First-principles data

Crystal & Space group & Case & Functional & Remark & Result & measured \\
\hline
Mg$_{3}$STe$_{2}$ & P$\bar{3}$m1 & +2% (10$\bar{1}$0) biaxial strain, out-of-plane dimension fixed & LDA+SOC & - & energy relative to the unstrained structure 7.506 meV atom⁻¹; mean in-plane normal stress in the tension-positive convention 2.589 GPa & - \\
Ni$_{3}$Rh & Pm$\bar{3}$m & - & PET-OMat-S (machine-learned potential) & - & bulk modulus 198 GPa & - \\
BaSrAu$_{4}$ & Immm & - & r2SCAN & - & cell volume per atom 27.0 Å³ per atom & - \\
In3NPAs & Cm & - & BEEF-vdW & - & theoretical bandgap 0.00 eV & - \\
Sr3TaN3 & Cmcm & - & r2SCAN & without LO-TO splitting & highest optical phonon frequency at Γ 780 1/cm & - \\
KHI2 & P63/mmc & - & LDA & - & mean electronic dielectric constant ε$_{∞}$ 2.809; orientationally averaged refractive index in the long-wavelength limit 1.676; birefringence n$_{∥}$ − n$_{⊥}$ relative to the optic axis 0.396 & - \\
Rb$_{4}$Sr$_{4}$AsPBi$_{2}$ & I4mm & - & PBEsol & - & cell volume per atom 41.7 Å³ per atom & - \\
MgLaAuGa & F$\bar{4}$3m & - & RPA@r2SCAN & - & E$_{f}$ -0.57 eV per atom & - \\
TiIrAg$_{2}$ & P4/mmm & - & SCAN & - & E$_{f}$ -0.09 eV per atom & - \\
Ba3Lu4O9 & R3 & +2.4% biaxial strain in the (10-10) plane & MACE-MPA-0 (machine-learned potential) & - & cell volume per atom 16.9 Å³ per atom & unstrained Ba3Lu4O9 (R3): volume = 16.24 Å³/atom (diffraction) \\
HfSnGe$_{2}$O$_{8}$ & Pmmm & - & AM05 & - & m$_{h}$* (harmonic average over directions) 1.509 m_0 & - \\
TiSnTaSe$_{6}$ & P3m1 & biaxial ε$_{∥}$ = -1%, (10$\bar{1}$0) plane & rVV10 & - & density of states within about 0.2 eV of the Fermi energy 0.380 states/eV per atom; energy relative to the unstrained structure 1.233 meV atom⁻¹; mean in-plane normal stress in the tension-positive convention -0.862 GPa & - \\